DFT results

1. CuF₂ (cupric fluoride) (Cmce): vdW-DF2 maximum spin magnetic moment on a single atom 0.713 μ_B [measured: CuF2 (P21/c): ordered moment 0.75 μB (for Cu, at 1.9 K, by neutron diffraction, on a powder)]
2. In₄GeSb₂S (I4̄2m): GGA-PBEsol V/N 31 Å3/atom
3. V₅Al (Cmmm): SevenNet-l3i5 (machine-learned potential) (remark: without LO-TO splitting) top zone-centre optical mode 336 cm⁻¹
4. Cd₆SeSTe₄ (C2): rVV10 (remark: doubtful: it includes the strain energy of another functional's geometry) formation energy per atom -0.4 eV per atom